Simulation summary

[PBEsol] rocksalt rubidium bromide (remark: without LO-TO splitting): top zone-centre optical mode = 86 cm⁻¹; vs experiment: RbBr (Fm-3m): highest zone-centre phonon = 88 cm⁻¹ (film, far-infrared transmission)
[PET-OMAD-S (machine-learned potential)] tetragonal ordered AlP0.5As0.5 in #122 (remark: without LO-TO splitting): top zone-centre optical mode = 419 cm⁻¹